At the HSEsol level, AgYPd₂ (P4/mmm, No. 123) shows a calculated band gap of 0.00 eV.

At the HSE06 level, GaAl2PAs2 (Imm2) shows a calculated band gap of 2.13 eV.

At the GW (G₀W₀@HSE06) level, LiZrRhSn (F4̄3m, No. 216) (-1.5% isotropic strain within the (001) plane) shows a calculated band gap of 1.78 eV.

According to HSE06, SnTaNbO₆ (Cm, No. 8) ((001) in-plane biaxial strain of +1%, no out-of-plane cell relaxation) (remark: doubtful: a control may not isolate what it is meant to, or may not be quite as described) has a calculated band gap of 3.38 eV.

According to HSE06, CdMgZnSSe2 (Cc) (+1.5% uniaxial strain along [010]) has a calculated band gap of 2.64 eV.

At the optB86b-vdW level, delafossite AgInO2 (R-3m) (-2.4% uniaxial strain along [1-100]) shows a calculated band gap of 0.24 eV. As measured, unstrained AgInO2 (3-layer polytype, R-3m) has a band gap of 2.05 eV (powder, diffuse reflectance).

According to HISS, Au₃Li (P4/mmm, No. 123) has a calculated band gap of 0.00 eV.

At the HSE06 level, Au₂ZnSiS₄ (Pmn2₁, No. 31) shows a calculated band gap of 2.46 eV.

At the HSE03 level, PtAu (R3̄m, No. 166) shows a calculated band gap of 0.00 eV. When Au0.5Pt0.5 (alloy) is measured, the band gap is 0 eV (metallic, no gap).

According to AM05, Sc2Nb2SnGe (Imma) has a calculated band gap of 0.00 eV.

At the LC-ωPBE level, Cd₃Se₂Te (P3m1, No. 156) shows a calculated band gap of 5.47 eV.

At the evGW0@r2SCAN level, Cs2RbScF6 (Fm-3m) (on the lattice of Cs2RbAlF6) shows a calculated band gap of 11.12 eV.